[r2SCAN+rVV10] Ba1 Ni1 P2 Ru1 (P4/nmm): ρ = 6.28 g/cm³, formation energy ΔEcp relative to the most competing phases = 10 meV atom⁻¹, E_coh = 5.16 eV/atom, Fermi-level density of states = 0.58 per eV per atom
[VASP (PBE, initial state)] surface of H3CO–Si–Si(NH)–Cl dimers strained by +1.5%: N 1s XPS peak shift = -0.38 eV
[hybrid DFT (HSE06)] Ga1 H2 Rb1 (Cmcm): calculated Eg = 1.60 eV
[DFT (r2SCAN)] Cr1 Fe1 P2 (P21/m): enthalpy of formation = -0.44 eV/atom
[DFT (r2SCAN)] Cs2 H4 Zn1 (Pnma): enthalpy of formation = -0.34 eV/atom
[hybrid DFT (HSE06)] wurtzite lanthanum nitride: calculated direct gap Eg^dir = 2.34 eV
[DFT (r2SCAN)] Pb2HgF6 (Immm): ρ = 8.30 g/cm³, formation energy ΔEcp relative to the most competing phases = 0 meV atom⁻¹, E_coh = 3.51 eV/atom
[DFT (r2SCAN)] B2 Ru2 Sm1 (Fddd): enthalpy of formation = -0.61 eV/atom
[our DFT code (PBE-D3)] trimethylmethoxysilane at a temperature of 220 °C: ETS on oxide = 0.86 eV, reaction energy ΔE on oxide = -0.26 eV, common logarithm of the selectivity for the oxide surface = 2.48, log10 of the exposure required to coat the hole, in Pa·s = 11.7, log₁₀ of the coated fraction of the slower-reacting surface = -2.00
[r2SCAN+rVV10] Li1 Te2 Y1(0001) slab (P-3m1): surface formation energy = 0.45 J m⁻²
[RPBE] DyCo3B2 (P6/mmm), (10-10) surface: adsorption energy of atomic nitrogen at the GGA-RPBE level = -1.34 eV
[DFT (r2SCAN)] C5 Hg4 Nb2 Ta8 (R-3m): ρ = 13.71 g/cm³, formation energy ΔEcp relative to the most competing phases = 27 meV atom⁻¹, E_coh = 6.64 eV/atom, Fermi-level density of states = 0.33 per eV per atom
[DFT (r2SCAN)] Ca1 Ge1 N2 (I-42d): net magnetic moment μ = 0.00 μB per atom
[DFT (r2SCAN)] Co1 Ga5 Ti1 (Cmmm): ρ = 7.16 g/cm³, formation energy ΔEcp relative to the most competing phases = 120 meV atom⁻¹, E_coh = 3.57 eV/atom, Fermi-level density of states = 0.42 per eV per atom
[DFT-PBE] Cs1 In1 Ni5 Se2 (P4/mmm): enthalpy of formation = -0.37 eV/atom
[RPBE harmonic vibrations] Pt3Sn/Ir/Re(0001) at +1% strain, 250 °C: C–O stretching wavenumber of CO adsorbed at a top site = 2058 cm-1
[DFT (r2SCAN)] Ba1 P1 Pt1 (P-6m2): average volume per atom = 24.2 Å^3/atom
[DFT (r2SCAN)] Bi2 Ca1 Ce1 O6 (P-1): ρ = 6.79 g/cm³, E_coh = 5.11 eV/atom
[DFT (r2SCAN)] bismuth orthoborate (Pna21): ρ = 7.15 g/cm³, formation energy ΔEcp relative to the most competing phases = 40 meV atom⁻¹, E_coh = 5.34 eV/atom
[r2SCAN+rVV10] zirconium monochloride (R-3m): ρ = 4.65 g/cm³, formation energy ΔEcp relative to the most competing phases = -57 meV atom⁻¹, Fermi-level density of states = 0.23 per eV per atom
[PBE0] lithium metagermanate (Cmc21): calculated direct gap Eg^dir = 6.51 eV, ρ = 3.51 g/cm³; vs experiment: optical gap = 6.0 eV, density = 3.53 g/cm³ (294 K)
[VASP (PBEsol)] GaP with 47% InP, doped with 10^15.4 cm⁻³ Mg, grown at 600 °C with anion share 0.7: log10 p (cm^-3) = 15.40, acceptor depth = 0.0364 eV, supersaturation Δμ = -0.514 eV
[r2SCAN+rVV10] UN2 (Fm-3m), (331) surface: surface formation energy = 1.82 J m⁻²
[r2SCAN+rVV10] Sc2PoO2 (I4/mmm), (001) surface, another cut: surface formation energy = 1.30 J m⁻²